When B11 AgTi is calculated with DFT (LDA), the V/N is 16.0 A^3/atom. When AgTi (P4/mmm) is measured, the volume is 17.17 Å³/atom (diffraction).

When Rb2InBiI6 in R-3 is calculated with DFT-PBEsol, the lowest zone-center optical phonon frequency (negative if imaginary) is 22.66 cm⁻¹.

When BiSb$_{3}$S$_{4}$Te$_{2}$ in #8 is calculated with r2SCAN+D3(BJ), the E$_{f}$ is -0.31 eV/atom.

When orthorhombic OsB2 in Pmmn (-2% biaxial strain in the (001) plane) is calculated with DFT-r2SCAN, the unit cell dimension a is 2.817 angstrom, the b lattice parameter is 4.590 angstrom, the length of lattice vector c is 4.109 angstrom, the crystallographic density D$_{x}$ is 13.24 g cm⁻³, the average nearest-neighbor distance is 1.900 angstrom and the shortest Os–X distance (X in the first shell) is 2.168 angstrom. Experiment gives OsB2 (Pmmn) a = 4.684, b = 2.871, c = 4.075 Å (on the paper's own axes). Experiment gives unstrained OsB2 (Pmmn) a density of 12.828 g/cm³ (X-ray).

We ran DFT-PBEsol on NiCo$_{2}$Al$_{3}$ in #123 and found that its lowest zone-center optical phonon frequency (negative if imaginary) is 161.7 cm⁻¹.

When AgCd$_{2}$AlTe$_{4}$ in #121 ((001) biaxial strain, ε$_{∥}$ = +3%, ε$_{⊥}$ = 0) is calculated with r2SCAN+D3(BJ)-ATM, the calculated E$_{g}$ is 1.21 eV.

When ordered InTa$_{0.5}$Nb$_{0.5}$O$_{4}$ in #3 (biaxially strained by +1.5% in the (010) plane) is calculated with DFT-r2SCAN, the unit cell dimension a is 4.923 angstrom, the b lattice parameter is 5.710 angstrom, the length of lattice vector c is 5.240 angstrom, the crystallographic density D$_{x}$ is 7.121 g cm⁻³, the average nearest-neighbor distance is 1.967 angstrom and the shortest Ta–X distance (X in the first shell) is 1.901 angstrom.

We ran DFT-r2SCAN on Cu2HgSnS4 in I-42m (-1% uniaxial strain along [110]) and found that its strain energy per atom is 0.492 meV per atom and its uniaxial stress (+ tensile, − compressive) is -0.735 GPa.

We ran DFT-r2SCAN on ordered Ga$_{0.25}$Al$_{0.75}$Sb$_{0.75}$As$_{0.25}$ in #25 and found that its lowest zone-center optical phonon frequency (negative if imaginary) is 64.92 cm⁻¹.

We ran PET-MAD-S 1.6 (machine-learned potential) on LuRhPtAu in #47 and found that its compression modulus is 162 GPa.

When La$_{3}$CuAl$_{3}$Si$_{2}$ in #189 is calculated with LAK, the V/N is 22.7 A^3/atom.

We ran DFT-PBEsol on TiCuGe in #129 and found that its V/N is 14.2 A^3/atom.

When HfCuSi$_{2}$ in #129 ((001) biaxial strain, ε$_{∥}$ = +2.4%, ε$_{⊥}$ = 0) is calculated with PET-OMat-S (machine-learned potential), the lowest zone-center optical phonon frequency (negative if imaginary) is 92.60 cm⁻¹.

We ran HSE06+D3 on GaCl$_{2}$I in #12 and found that its calculated smallest valence-to-conduction band gap at the same k-point is 4.237 eV.

We ran PBEsol+SOC on MnFe$_{2}$Si in #225 and found that its density of states within about 0.2 eV of the Fermi energy is 1.002 states/eV per atom, its largest local magnetic moment (spin contribution) is 2.427 μ_B and its maximum magnitude of the site-projected orbital moment is 0.014 μ_B.

When Ge$_{3}$PO$_{4}$F$_{3}$ in #1 is calculated with DFT-r2SCAN, the total (electronic + ionic) dielectric constant is 8.7.

We ran DFT-PBEsol on La$_{2}$Zn$_{3}$NiAl$_{2}$ in #156 and found that its compression modulus is 74 GPa.

When Hf2Ti3MoN6 in P-3m1 is calculated with DFT-r2SCAN, the E$_{f}$ is -1.61 eV/atom.

We ran DFT-HSE06 on ordered TiNiGe$_{0.5}$Si$_{0.5}$ in #160 (constrained to the Ti$_{2}$Pt$_{2}$GeSi lattice) and found that its calculated smallest valence-to-conduction band gap at the same k-point is 1.348 eV.

When Li$_{2}$AgPO$_{4}$ in #121 is calculated with mBJ (remark: doubtful), the hole conductivity effective mass (directional harmonic mean) is 2.198 m₀.

When C$_{4}$O$_{6}$ in #14 (at 2 gigapascals) is calculated with r2SCAN+D3(BJ), the calculated smallest valence-to-conduction band gap at the same k-point is 4.136 eV.

When Hf$_{4}$PdAl in #97 is calculated with DFT-HSE06, the V/N is 20.0 A^3/atom.

We ran DFT-r2SCAN on Zr$_{3}$Pt$_{4}$Sb$_{4}$ in #121 (remark: without LO-TO splitting) and found that its highest-frequency Γ mode without LO–TO splitting is 232 cm⁻¹.

We ran DFT-r2SCAN on Ta$_{2}$Ti$_{3}$Mn in #166 and found that its V/N is 16.0 A^3/atom.